Calculated properties

## Ta36B24F (P4/m), no spin
DFT-r2SCAN results
atomic volume: 12.5 Å³/atom

## LiZrSb (P4/nmm)
DFT-r2SCAN results
atomic volume: 20.3 Å³/atom

## cubic antiperovskite MgNi3C
DFT-r2SCAN results
atomic volume: 10.8 Å³/atom

## Bi2Se2S (Pnma)
r²SCAN+rVV10 results
atomic volume: 27.1 Å³/atom

## ScMg32Rh31Si32 (Cm), no spin
DFT-r2SCAN results
atomic volume: 15.4 Å³/atom

## BaPtSn3 (I4mm)
DFT-r2SCAN results
atomic volume: 27.2 Å³/atom

## CaNi9Si2 (I41/amd)
DFT-r2SCAN results
atomic volume: 12.0 Å³/atom

## Cu2CdSnTe2Se2 (Fmm2)
DFT-r2SCAN results
atomic volume: 27.3 Å³/atom

## Sc3VO6 (R-3)
r²SCAN+U results
atomic volume: 11.5 Å³/atom

## La2Mg5Ag5 (Pmmm)
DFT-r2SCAN results
atomic volume: 22.6 Å³/atom

## Pb3SnTe4 (R-3m)
r²SCAN+rVV10 results
atomic volume: 33.8 Å³/atom

## Li13Ni9O22 (P-1)
DFT-r2SCAN results
atomic volume: 8.1 Å³/atom

## BaAu4Al4 (I4/m)
DFT-r2SCAN results
atomic volume: 21.1 Å³/atom

## KGaSi2O6 (I41/a)
r²SCAN+rVV10 results
atomic volume: 14.7 Å³/atom

## Al2CS (R-3m)
DFT-r2SCAN results
atomic volume: 15.9 Å³/atom

## Ce2NdNi9 (R-3m)
DFT-r2SCAN results
atomic volume: 14.3 Å³/atom

## ZrW2O8 (zirconium tungstate) (P-3m1)
r²SCAN+rVV10 results
atomic volume: 15.1 Å³/atom
experiment: ZrW2O8 (P213): volume 17.44 Å³/atom (diffraction)

## Sc2InN (P63/mmc)
DFT-HSE06 results
atomic volume: 17.1 Å³/atom

## NbSn (P213)
DFT-r2SCAN results
atomic volume: 20.2 Å³/atom

## HfSiTe4 (Cmc21)
rev-vdW-DF2 results
atomic volume: 28.6 Å³/atom

## hexagonal lanthanum oxysulphide
DFT-r2SCAN results
atomic volume: 19.9 Å³/atom
experiment: volume 19.70 Å³/atom (diffraction)

## Ti2Co12P7 (P-6)
DFT-r2SCAN results
atomic volume: 11.0 Å³/atom

## AgPN2 (I-42d)
DFT-r2SCAN results
atomic volume: 11.0 Å³/atom

## Zr2Fe (I4/mcm), no spin
DFT-r2SCAN results
atomic volume: 18.6 Å³/atom
experiment: Zr2Fe (I4/mcm): volume 19.01 Å³/atom (diffraction)

## antiperovskite La3AlN (Pm-3m)
DFT-r2SCAN results
atomic volume: 26.5 Å³/atom

## Li5Mn2Fe3O10 (C2/c)
r²SCAN+U results
atomic volume: 9.0 Å³/atom

## Bi16ZrO19(SO3)7 (P1)
DFT-HSE06 results
atomic volume: 15.8 Å³/atom

## LaCo2As2 (I4/mmm)
DFT-PBEsol results
atomic volume: 16.6 Å³/atom
experiment: volume 17.21 Å³/atom (298 K, diffraction)

## CaMgS2 (R-3m)
DFT-HSE06 results
atomic volume: 20.2 Å³/atom

## Pu2BeSi3 (Fmmm)
DFT-r2SCAN results
atomic volume: 18.5 Å³/atom

## B1 burnt lime
DFT-HSE06 results
atomic volume: 13.8 Å³/atom
experiment: volume 13.95 Å³/atom (298 K, diffraction)

## Ti3Pd4 (Cmcm)
DFT-r2SCAN results
atomic volume: 15.4 Å³/atom